Simulation summary

Experimentally, Mn (α-Mn, I-43m) has an ordered moment of 1.9 μB (for Mn, first of four inequivalent Mn sites). cubic elemental manganese in Im-3m, #229 was studied in PBE (remark: not the ground state), where its elastic constant C12 equals 233.3 GPa, its elastic constant C44 equals 137.9 GPa and its largest spin moment on one atom equals 0.865 μB.
As measured, PbTiO3 (I4/m) has a volume of 14.65 Å³/atom (293 K, diffraction). pre-perovskite lead titanium oxide in I4/m, #87 was studied in SevenNet-0 (machine-learned potential), where its volume equals 15.4 Å³/atom.